Simulation summary

Compound, Symmetry, Case, Theory, Remark, Result, expt.
Au2BeSiTe4, I-4, lattice fixed to that of BeAg2SiTe4, hybrid DFT (HSE06), -, theoretical lowest direct bandgap 0.858 eV, -
PbTiO3, P21/m, -, hybrid DFT (HSE06), -, theoretical lowest direct bandgap 4.079 eV, -
ordered Al0.5Ga0.5OCl, Pmm2, -, r2SCAN+rVV10, -, theoretical lowest direct bandgap 5.199 eV, -
Au2Al2Se3Te, C2, at 6 GPa, r2SCAN+D3(BJ), -, theoretical lowest direct bandgap 1.796 eV, -
cubic sodium antimonide, -, "biaxial ε_∥ = +0.75%, (001) plane", N12-SX, -, theoretical lowest direct bandgap 0.894 eV, "Na3Sb (hexagonal, P63/mmc): band gap 1.1 eV (n-type photocathode)"
Mg2CaN2O8, P-3, -, optPBE-vdW, -, theoretical lowest direct bandgap 4.870 eV, -
Cd5Se3Te2, Imm2, -1.6% biaxial strain in the (010) plane, PBEsol+D3(BJ), -, theoretical lowest direct bandgap 0.322 eV, "CdSe0.6Te0.4 (hexagonal, P63mc): band gap 1.55 eV (film, optical absorption)"
CdLiNaO2, P3m1, -, DFT (PBEsol), -, theoretical lowest direct bandgap 0.975 eV, -
HfBaAs2O8, C2/m, lattice fixed to that of BaHfP2O8, WC, -, theoretical lowest direct bandgap 4.390 eV, -
BiN2F5, Immm, shear strain of +1.2% between the [010] and [100] directions, HSE06+D3(BJ), -, theoretical lowest direct bandgap 4.851 eV; strain energy 0.048 meV per atom; shear stress 0.060 GPa, -
AlGaScN3, P3m1, "biaxial ε_∥ = +0.75%, (0001) plane", DFT-LDA, -, theoretical lowest direct bandgap 1.966 eV, -
ordered Hg0.5Zn0.5Se, R3m, -, r2SCAN+rVV10, doubtful: the gap is so narrow that the bands may be crossed or inverted, theoretical lowest direct bandgap 0.087 eV, -
LiKTe, P-6m2, -, GW (G₀W₀@HSE06), -, theoretical lowest direct bandgap 3.921 eV, -
CuAu2PS4, I-4, -, DD-RSH-CAM, -, theoretical lowest direct bandgap 1.705 eV, -
ZnGeS2, R3m, on the lattice of ZnGeSe2, rev-vdW-DF2, -, theoretical lowest direct bandgap 1.512 eV, -
GeSiN2O, Cc, on the lattice of TiSiN2O, mBJ, -, theoretical lowest direct bandgap 4.456 eV, -
Si3GeTe4I4, P1, -2.25% biaxial strain in the (010) plane, DFT-LDA, -, theoretical lowest direct bandgap 0.494 eV, -
GaClBr2, P1, -, r2SCAN+D4+SOC, -, theoretical lowest direct bandgap 3.136 eV, -
ScIn2AlN4, R3m, -1% biaxial strain in the (0001) plane, GW (G₀W₀@PBEsol), -, theoretical lowest direct bandgap 2.541 eV, -
FeAsS, P21/c, at 1.5 GPa, DFT (r2SCAN), -, theoretical lowest direct bandgap 1.002 eV, FeAsS (P21/c) at ambient pressure: band gap 0.78 eV
Al3AsSb2, P3m1, "biaxial ε_∥ = -1.6%, (0001) plane", DFT (r2SCAN), -, theoretical lowest direct bandgap 0.911 eV, -
ferruccite (sodium tetrafluoroborate), -, P = 4.5 GPa, hybrid DFT (HSE06), -, theoretical lowest direct bandgap 11.22 eV, -
MoNa3O3F3, R3, "under biaxial strain of -4.5% in the (0001) plane, other dimensions fixed", r2SCAN0, -, theoretical lowest direct bandgap 6.932 eV, -
LaH2Br, R-3m, P = 3 GPa, HSE06+D3, -, theoretical lowest direct bandgap 3.622 eV, -